First-principles data

AM05 gives Bi substituting for Sn in SnGe5Si2 (space group P3m1) (1 in 4) (remark: doubtful) a density of states within about 0.4 eV of the Fermi energy of 0.131 states/eV per atom.
r2SCAN predicts that an atomically thin sheet of CrBr3 (space group No. 148) (1 layer) has a maximum atom-resolved spin moment of 3.042 μ_B.
PET-OMat-S (machine-learned potential) gives MgZn2-type Al2Hf a V/N of 17 Å3/atom.
RPBE predicts that rutile-type ZrO2 (space group P42/mnm) has a calculated minimum vertical band gap of 3.732 eV. As measured, ZrO2 (monoclinic, P21/c) has a smallest direct gap of 5.3 eV (electron energy loss spectroscopy).